compound & symmetry & system & theory & remark & highest zone-center phonon frequency [cm⁻¹] & experimental value \\
\hline
SrPbTi2O6 & #123 & - & PBEsol & without LO-TO splitting & 723 & - \\
hcp Co & P63/mmc & - & SevenNet-0 (machine-learned potential) & without LO-TO splitting & 265 & - \\
InAl2AsP2 & #8 & - & PBE & without LO-TO splitting & 424 & - \\
HfSSe & P3m1 & -1.2% biaxial strain in the (0001) plane & MACE-MPA-0+D3(BJ) (machine-learned potential) & without LO-TO splitting & 316 & - \\
Li2MnO2 & #164 & +1.5% strain applied along the [0001] axis & rigid-ion Morse (force field) & without LO-TO splitting & 627 & - \\
Zr3Mg & Pm-3n & - & SevenNet-0 (machine-learned potential) & without LO-TO splitting & 221 & - \\
ScCoBC & P4mm & - & MACE-MPA-0 (machine-learned potential) & without LO-TO splitting & 1124 & - \\
Bi2SeTe2 & - & two-dimensional structure & LDA & without LO-TO splitting & 161 & - \\
Fe2Co5Pt3 & #156 & - & EAM (force field) & without LO-TO splitting & 305 & - \\
RuNiAl2 & #123 & +1.6% biaxial strain in (001), no Poisson relaxation & MACE-MPA-0 (machine-learned potential) & without LO-TO splitting & 362 & - \\
β-Sn & I41/amd & - & vdW-DF-cx & without LO-TO splitting & 131 & highest zone-centre phonon = 132.5 cm⁻¹ (β-Sn, Γ5 mode, neutron scattering) \\
BaSrCdO3 & #44 & - & CHGNet 0.3.0 (machine-learned potential) & without LO-TO splitting & 480 & - \\
RbMg2AsS & #119 & fixed RbCd2AsS cell & PBE & without LO-TO splitting & 334 & - \\
wurtzite cadmium monosulfide & - & +3% biaxial strain in (0001), no Poisson relaxation & CHGNet 0.3.0+D3(BJ) (machine-learned potential) & without LO-TO splitting & 277 & CdS (F-43m): highest zone-centre phonon = 246 cm⁻¹ (film, 4.1 nm, 100 K, in situ resonant Raman) \\
δ-niobium(III) nitride & - & - & PBEsol & without LO-TO splitting & 408 & - \\
CuPt-type InGaAs2 & - & - & MACE-MPA-0 (machine-learned potential) & without LO-TO splitting & 238 & - \\